First-principles data

Cd₅S₄Se [R3m, rhombohedral], at 6 GPa by rev-vdW-DF2 -> calculated min. direct gap 0.829 eV
Cd₄S₃Se [P3m1, trigonal], at 2 GPa by HSE06@PBE -> calculated min. direct gap 1.642 eV
AgGaSSe [P3m1] by PET-OMat-S (machine-learned potential) (remark: doubtful: it includes the strain energy of another functional's geometry) -> formation energy -0.11 eV/atom
Ga₄N₃Sb [P3m1, trigonal], at 2 GPa by r2SCAN+rVV10 -> cell volume per atom 14.8 Å³/atom
LiO₂W [R3̄m, rhombohedral] by LDA+U -> electronic density of states near the Fermi level (within about 0.2 eV) 0.208 states/eV per atom, mean Fermi velocity ⟨vF⟩ 7.352 10⁵ m/s
SiCO4 [P21], +0.8% biaxial strain in the (010) plane by DFT (LDA) -> cell volume per atom 10.1 Å³/atom
InLi₂Sn [Fm3̄m, cubic], at 2 GPa by DFT-r2SCAN (remark: doubtful) -> electronic density of states near the Fermi level (within about 0.2 eV) 0.236 states/eV per atom, mean Fermi velocity ⟨vF⟩ 12.39 10⁵ m/s
AsGa₂P [Ima2, orthorhombic] by DFT-PBE (remark: doubtful: it includes the strain energy of another functional's geometry) -> formation energy -0.34 eV/atom
In₆S₂Se₃Te₄ [Cm, monoclinic] by PET-OMat-S+D3(BJ) (machine-learned potential) -> Hill-averaged shear modulus GH 12.97 GPa, Young's modulus (Voigt–Reuss–Hill average) 34.32 GPa
Ti8Si5Ge3 [Pm], +2% uniaxial strain along [010] by DFT-PBEsol -> cell volume per atom 15.3 Å³/atom
TlAuSe [P4/mmm], at 15 GPa by PW91 -> electronic density of states near the Fermi level (within about 0.2 eV) 0.400 states/eV per atom
Cu₂GaSr [R3̄m, rhombohedral] by DFT-PBEsol -> cell volume per atom 20.5 Å³/atom; vs experiment: volume 20.96 Å³/atom (diffraction)
Al₃B₅N₆P₂ [P3m1, trigonal] by rVV10 -> cell volume per atom 13.5 Å³/atom
CrS₂Se₂W [P3m1, trigonal], under biaxial strain of -3% in the (0001) plane, other dimensions fixed by PBE+D3(BJ) -> E_strained − E_unstrained 28.24 meV per atom, mean in-plane stress (negative in compression) -8.791 GPa
Co₂RhRu [P2/m, monoclinic] by DFT-PBEsol -> net magnetic moment μ 1.07 μ_B/atom
AsSSbTe₂ [Cm, monoclinic] by DFT-PBEsol -> formation energy -0.08 eV/atom
Cd4SSeTe2 [Pmm2] by DFT-PBE -> formation energy -0.37 eV/atom
HfO₆SiZr [P222₁, orthorhombic], P2221 configuration, 0% heteroatomic pairs by DFT-PBEsol -> density 3.514 g/cc, mean nearest-neighbour distance 1.768 Å, lattice parameter a 6.386 Å, lattice parameter b 9.745 Å, lattice parameter c 5.981 Å
MnO₈Zn₆ [Fm3̄m, cubic] by WC -> largest local magnetic moment (spin contribution) 2.579 μB
MoO₆W [P2₁, monoclinic], (001)-plane biaxial strain: +2% by DFT-PBEsol -> calculated min. direct gap 1.211 eV
CdTe₅Zn₄ [I4̄m2, tetragonal], uniaxial [001] strain of +0.5% by DFT (LDA) -> calculated band gap 1.07 eV
HfSi₂Zr [P2₁/m, monoclinic], (001)-plane biaxial strain: +1% by CHGNet 0.3.0 (machine-learned potential) -> E_strained − E_unstrained 1.367 meV per atom, mean in-plane stress (negative in compression) 1.167 GPa
Ge₂SeTe, nanosheet by HSE06@PBE -> valence band maximum below the vacuum level 4.33 eV
CO₂ [P6₂22, hexagonal] by DFT-r2SCAN -> calculated band gap 6.94 eV